Simulation summary

W₂MoO₉ [Cmmm, No. 65], (001)-plane biaxial strain: +1.5% / PBEsol / volume per atom: 15.4 A^3/atom
SrY₂Si₂ [P4mm, No. 99], uniaxial strain ε = +1% along [001] / r2SCAN / calculated band gap Eg: 0.27 eV
CsAgCoF4 [P21/c] / PBE+U / formation energy from the elements: -2.18 eV per atom
TaW₃Si₈ [C2/m, No. 12] / PET-MAD-S 1.6 (machine-learned potential) (remark: without LO-TO splitting) / highest optical phonon frequency at Γ: 434 cm⁻¹
corderoite (Hg₃S₂Cl₂) [I2₁3, No. 199], under an applied pressure of 4 GPa / PBE (remark: without LO-TO splitting) / highest optical phonon frequency at Γ: 308 cm⁻¹
La₂I₃Br₃ [P-6, No. 174], (11-20)-plane biaxial strain: -2% / PBEsol / electron effective mass: 1.49 m₀
TaNbP₂ [Imm2, No. 44], +4.5% axial strain along [010] at fixed cross-section / LDA / E_strained − E_unstrained: 32.38 meV/atom / σ (uniaxial, tension positive): 14.72 GPa
Ta₂O₅ [I4/mmm, No. 139] / MACE-MPA-0+D3(BJ) (machine-learned potential) (remark: doubtful) / relative energy vs. the Pmm2 polymorph: 151.5 meV/atom
B₂NSb [P-6m2, No. 187] / PBE+rVV10L / calculated band gap Eg: 0.00 eV
NaLiSe [F-43m, No. 216], under biaxial strain of -2.25% in the (001) plane, other dimensions fixed / PBE (remark: without LO-TO splitting) / highest optical phonon frequency at Γ: 257 cm⁻¹
In4SbAs2P [P-42m] / PBE+D3 / lowest ω_opt(Γ) (< 0 if imaginary): 44.95 cm⁻¹
Ti₂NbVS₈ [Pmmm, No. 47] / SevenNet-0 (machine-learned potential) / volume per atom: 19.5 A^3/atom
HfGeO4 [Pmmn] / PBE (remark: doubtful) / reciprocal of the direction-averaged inverse hole effective mass: 3.436 m₀
Co [Fm-3m, No. 225] / r2SCAN / N(E) within ~0.2 eV of EF: 0.645 states/eV per atom / mean carrier speed at the Fermi energy: 5.418 10⁵ m/s / spin polarisation of the electronic states near the Fermi level: -60.98 % / largest atomic spin magnetic moment: 1.896 Bohr magnetons; vs lab value: Co (cubic close-packed (fcc), nanocrystalline, Fm-3m): ordered moment 1.8 μB (film, 21.6 nm, for Co, 300 K, SQUID magnetometry)
NaCl-type InP / PBEsol / volume per atom: 20.3 A^3/atom; vs lab value: InP (F-43m): volume 25.03 Å³/atom (diffraction)
La₂AgCuSi₂ [P-6m2, No. 187] / PBEsol / N(E) within ~0.2 eV of EF: 0.649 states/eV per atom
Li₂Na₃Ag₃Se₄ [Cm, No. 8] / PBE / electron effective mass: 0.21 m₀
ReSSe [P-1, No. 2], (001)-plane biaxial strain: -1% / HSE06@PBE / calculated band gap Eg: 1.78 eV; vs lab value: unstrained ReSSe (alloy, P-1): optical gap 1.39 eV (exciton peak in optical absorption)
BAlSb₂ [P-4m2, No. 115], uniaxial strain ε = +2.4% along [110] / PBE / average Poisson strain: -0.676 %
CdPt₃ [Pm-3m, No. 221], lattice fixed to that of MnPt₃ / PBE (remark: doubtful) / elastic constant C11: 361.7 GPa
ScPb2TaO6 [Pmm2], -1% uniaxial strain along [100] / mBJ / calculated lowest direct band-gap energy E_dir: 3.830 eV
Ga₂PAs [P3m1, No. 156], (0001)-plane biaxial strain: -1.5% / PBEsol / E_strained − E_unstrained: 5.944 meV/atom / average in-plane stress (σxx + σyy)/2 (tensile > 0): -2.909 GPa
Sr₂AlTaO₆ [P4/mmm, No. 123] / PBEsol / volume per atom: 12.0 A^3/atom
TaNbSe5 [I4mm], at 4 GPa / PBEsol / volume per atom: 34.7 A^3/atom
TlSe-type TlInS₂ / PBEsol / calculated lowest direct band-gap energy E_dir: 0.579 eV; vs lab value: TlInS2 (monoclinic layered, C2/c): smallest direct gap 2.28 eV (300 K, optical measurements)
Sb₂STe₂ [Cm, No. 8] / r²SCAN+D3(BJ) / a: 14.84 Å / length of lattice vector b: 4.094 Å / cell parameter along the c axis: 10.15 Å / density ρ: 5.731 g/cm^3 / ⟨dNN⟩: 2.711 Å / conventional unit cell angle β: 94.10 °
NbMoN₂ [P-6m2, No. 187] / PET-OMat-S (machine-learned potential) (remark: without LO-TO splitting) / highest optical phonon frequency at Γ: 541 cm⁻¹
wurtzite MgTe / r2SCAN / calculated lowest direct band-gap energy E_dir: 3.159 eV; vs lab value: band gap 3.49 eV (β, wurtzite, direct)
clinoenstatite (MgSiO₃) [P2₁/c, No. 14], (010)-plane biaxial strain: +0.8% / PBEsol / calculated lowest direct band-gap energy E_dir: 4.620 eV; vs lab value: unstrained MgSiO3 (enstatite, Pbca): band gap 8.8 eV (300 K, normal-incidence specular reflectance)
SrBaHf2O6 [P4/mmm] / PBE / density ρ: 7.764 g/cm^3 / ⟨dNN⟩: 2.248 Å / a: 4.170 Å / cell parameter along the c axis: 8.339 Å / mean Ba-site bond distance (CN = 12): 2.975 Å
Ta₄AlTe₈ [F-43m, No. 216] / SevenNet-l3i5 (machine-learned potential) / compression modulus: 59 GPa
alpha-Sc / PBEsol / volume per atom: 23.7 A^3/atom; vs lab value: volume 25.00 Å³/atom (diffraction)